Simulation summary

Formula & Space group & Case & Method & Remark & Result & measured \\
\hline
In4Al19GeAs4Sb20 & P3m1 & - & PBEsol & doubtful: the moment doesn't fit the electron count, so bands are partly filled on this k-mesh & largest single-site spin moment (m_max) 0.083 μ_B & - \\
Cs2VF4(001) surface & I4/mmm & 21.9-Å-thick slab & PBEsol & not the ground state; doubtful: the k-mesh, or the interpolation on it, may be too coarse & largest single-site spin moment (m_max) 2.333 μ_B & - \\
TlIrCrO6 & P312 & - & HSE06 & doubtful & largest single-site spin moment (m_max) 2.370 μ_B & - \\
SrMn2F6 & P-31m & - & HISS & - & largest single-site spin moment (m_max) 4.489 μ_B & - \\
MgNiN(110) surface & P4/mmm & 11.0-Å-thick slab & HSE06 & doubtful & largest single-site spin moment (m_max) 0.878 μ_B & - \\
SnGe14Si & R3m & neutral Ge vacancy (site 9 of 14), 48-atom cell & revTPSS & - & largest single-site spin moment (m_max) 0.000 μ_B & - \\
CrNiN2 & I-42d & - & HSE06 & doubtful & largest single-site spin moment (m_max) 1.999 μ_B & - \\
Na2MnSnSe4 & I-4 & - & MS1 & - & largest single-site spin moment (m_max) 4.314 μ_B & - \\
RbGdSe2 & R-3m & - & PBEsol & - & largest single-site spin moment (m_max) 6.939 μ_B & - \\
perovskite NaFeF3(100) surface & - & 5.7-Å-thick slab & r²SCAN & doubtful: the result may have an error that comes from the set-up or the analysis & largest single-site spin moment (m_max) 3.444 μ_B & - \\
Ruddlesden–Popper K2NiF4(001) surface & - & 13.0-Å-thick slab & r²SCAN & not the ground state & largest single-site spin moment (m_max) 1.724 μ_B & - \\
LiCrSe2(10-10) surface & P-3m1 & 9.5-Å-thick slab & r²SCAN+rVV10 & - & largest single-site spin moment (m_max) 3.070 μ_B & - \\
CrF5 & C2/c & - & r²SCAN-L & - & largest single-site spin moment (m_max) 0.965 μ_B & - \\
ZrS2 & C2/m & neutral vacant S site (site 2 of 3), 36 atoms/cell & LDA & - & largest single-site spin moment (m_max) 0.000 μ_B & - \\
Fe2Co3 & - & slab model of the (0001) surface, thickness ≈ 8 Å, indexed as {111} in the underlying cubic cell & HSE06 & - & largest single-site spin moment (m_max) 3.248 μ_B & - \\
Gd3BiO7 & Cmcm & - & PBEsol & - & largest single-site spin moment (m_max) 6.880 μ_B & - \\
ScCrO3 & Pnma & - & r²SCAN & not the ground state & largest single-site spin moment (m_max) 2.521 μ_B & ordered moment 2.7 μB (for Cr, at 1.5 K, by neutron diffraction, on a powder) \\
Cs2AuMnBr6(100) surface & I4/mmm & 7.7-Å-thick slab & HSE06 & - & largest single-site spin moment (m_max) 4.059 μ_B & - \\
VPt2Se4Te2 & C2/m & - & HSE12 & - & largest single-site spin moment (m_max) 1.930 μ_B & - \\
NbVSe4 & C2/m & - & HSE12s & - & largest single-site spin moment (m_max) 1.893 μ_B & - \\
MnPt3O8 & R-3m & - & r²SCAN+rVV10 & not the ground state & largest single-site spin moment (m_max) 2.781 μ_B; hole conductivity effective mass (directional harmonic mean) 7.111 m₀ & - \\
FeCuO3(0001) surface & R-3 & 9.1-Å-thick slab & PBEsol & not the ground state & largest single-site spin moment (m_max) 1.865 μ_B & - \\
HoSI & Pmmn & - & rVV10+SOC & - & largest single-site spin moment (m_max) 3.619 μ_B; largest orbital moment magnitude on any atom 1.723 μ_B & - \\
Cs2FeF6(11-20) surface & P-3m1 & 6.1-Å-thick slab & HSE06 & - & largest single-site spin moment (m_max) 3.380 μ_B & - \\
In2Al6P5As3 & P3m1 & neutral vacant In site (next to 4 P), 64 atoms/cell & MS1 & - & largest single-site spin moment (m_max) 0.320 μ_B & - \\
Cr2TiZr2N5 & R3m & - & HISS & not the ground state & largest single-site spin moment (m_max) 2.448 μ_B & - \\
MoZnInF6 & P312 & - & HSE12s & - & largest single-site spin moment (m_max) 2.643 μ_B & - \\
La4Ni3O8 & Fmmm & Cl dopant on an O site (site 1 of 3), 1 in every 16 substituted & HISS & - & largest single-site spin moment (m_max) 0.911 μ_B & - \\
Ba3SSe2 & C2/c & Sb substituting for S, 1 in 6 & HSE06 & doubtful: two programs disagree under PBEsol & largest single-site spin moment (m_max) 0.588 μ_B & - \\
ScFe2SnO6 & R3 & In substituting for Sn, 1 in 4 & HSE03 & - & largest single-site spin moment (m_max) 4.116 μ_B & - \\
W2TiVO8 & Pmm2 & neutral vanadium self-interstitial, 24 atoms/cell & r²SCAN & - & largest single-site spin moment (m_max) 2.341 μ_B & - \\
VP2O7 & P1 & - & LDA & - & largest single-site spin moment (m_max) 1.087 μ_B & - \\